First-principles data

tetragonal Ag$_5$MgSr [I$\bar{4}$m2, no. 119] ((001)-plane biaxial strain: -0.5%) was studied in r²SCAN-L, where its N(E) within ~0.2 eV of E$_F$ equals 0.385 states/eV per atom.
Within PET-OMat-S (machine-learned potential), orthorhombic FeIr$_3$Ta$_2$ [Cmmm, no. 65] is found to have a ΔH$_f$ of -0.55 eV per atom.
Within DFT (PBEsol), MgCd4S4Te [R3m] (+2.4% uniaxial strain along [0001]) is found to have a total energy per atom referenced to zero strain of 2.813 meV/atom and a uniaxial stress σ (positive in tension) of 1.490 GPa.
Cu3Mg [Pm-3m] was studied in optB86b-vdW, where its ν (Hill average) equals 0.318, its longitudinal wave velocity of the polycrystalline aggregate equals 4.892 km/s, its polycrystalline shear wave velocity equals 2.530 km/s and its Debye temperature derived from elastic moduli equals 357.4 K.
CdI2-type S$_2$Si (8 GPa) was studied in DFT (r2SCAN), where its computed smallest valence-to-conduction band gap at the same k-point equals 2.372 eV.
Within PET-OMAD-S (machine-learned potential), monoclinic AlAu [P2$_1$/m, no. 11] (uniaxially strained by +0.5% along [001]) (remark: doubtful: it relaxed to a cell whose proportions differ from the given one's by over 8%) is found to have a cell volume per atom of 17.0 Å³/atom.
NiAgCu2 [P2/m] (+1% biaxial strain in the (100) plane) was studied in DFT (r2SCAN), where its N(E) within ~0.2 eV of E$_F$ equals 0.477 states/eV per atom, its Fermi velocity averaged over the Fermi surface equals 5.367 10⁵ m/s, its total energy per atom referenced to zero strain equals 1.973 meV/atom and its average in-plane stress (σ$_{xx}$ + σ$_{yy}$)/2 (tensile > 0) equals 2.610 GPa.
anticotunnite Li$_2$O (uniaxially strained by -0.75% along [001]) was studied in PBEsol+D3(BJ) (remark: doubtful: the differences between the cells may be largely numerical noise or rounding), where its electron effective mass equals 0.76 m₀.
Within HISS, hexagonal Cd$_3$Ru$_2$Y [P6/mmm, no. 191] (5 GPa) is found to have a cell volume per atom of 19.0 Å³/atom.
Pb4Si7C [P3m1] was studied in PET-MAD-S 1.6 (machine-learned potential), where its cell volume per atom equals 25.1 Å³/atom.
Within DFT (r2SCAN), ramsdellite O$_2$Ti is found to have a cell volume per atom of 11.3 Å³/atom. Experiment gives it a volume of 11.43 Å³/atom (diffraction).
tetragonal CaCu$_6$Si$_2$ [P4/mmm, no. 123] was studied in BLYP, where its N(E) within ~0.2 eV of E$_F$ equals 0.280 states/eV per atom.
Within mBEEF, monoclinic Ag$_2$AuPdSn$_6$ [P2, no. 3] (uniaxially strained by +1.6% along [100]) is found to have a N(E) within ~0.2 eV of E$_F$ of 0.395 states/eV per atom.
Within DFT (PBEsol), cubic CoCuIrTi [F$\bar{4}$3m, no. 216] (remark: without LO-TO splitting) is found to have a maximum zone-center phonon frequency (no LO-TO splitting) of 219 cm^-1.
tetragonal Ge$_2$Se$_8$SiSn [P$\bar{4}$, no. 81] ((100)-plane biaxial strain: +1%) was studied in PBEsol+D3, where its computed E$_g$ equals 1.73 eV.
tetragonal AlCo$_5$Ga$_4$ [P4/mmm, no. 123] (uniaxially strained by -0.75% along [110]) was studied in DFT (r2SCAN) (remark: doubtful: the average over energy may be far from the value at the Fermi level itself, and can even change the other way), where its N(E) within ~0.2 eV of E$_F$ equals 0.547 states/eV per atom.
hexagonal GaHfPd [P$\bar{6}$2m, no. 189] was studied in DFT (PBEsol), where its lowest zone-center optical phonon frequency (negative if imaginary) equals 96.71 cm^-1.
Co6Al5Ga3 [Pm] (Pm order with 75% unlike pairs) was studied in DFT (r2SCAN), where its cell volume per atom equals 12.7 Å³/atom.
Within DFT (r2SCAN), hexagonal C$_2$Cr$_4$GaNi [P$\bar{6}$m2, no. 187] (uniaxially strained by +1.5% along [11$\bar{2}$0]) is found to have a mean ε$_{trans}$ of -0.383 %.
tetragonal Al$_3$In$_2$N$_7$Sc$_2$ [I4/mmm, no. 139] ((001)-plane biaxial strain: +1.5%) was studied in hybrid DFT (HSE06), where its computed smallest valence-to-conduction band gap at the same k-point equals 1.902 eV.
orthorhombic C$_3$H$_3$IO$_2$ [Cmce, no. 64] (1 GPa) was studied in HSE06+D3(BJ) (remark: doubtful), where its hole effective mass (harmonic mean over directions) equals 3.353 m₀.
orthorhombic B$_4$Co$_3$Fe [Pmm2, no. 25] was studied in MACE-MPA-0 (machine-learned potential), where its bulk elastic modulus equals 246 GPa.
Within DFT (LDA), ScCrO4 [Cmcm] is found to have a net spin moment of 0.17 μB/atom.
Within r²SCAN+SOC, hexagonal Al$_3$Hf$_3$NiPt$_2$ [P$\bar{6}$2m, no. 189] is found to have a N(E) within ~0.2 eV of E$_F$ of 0.255 states/eV per atom.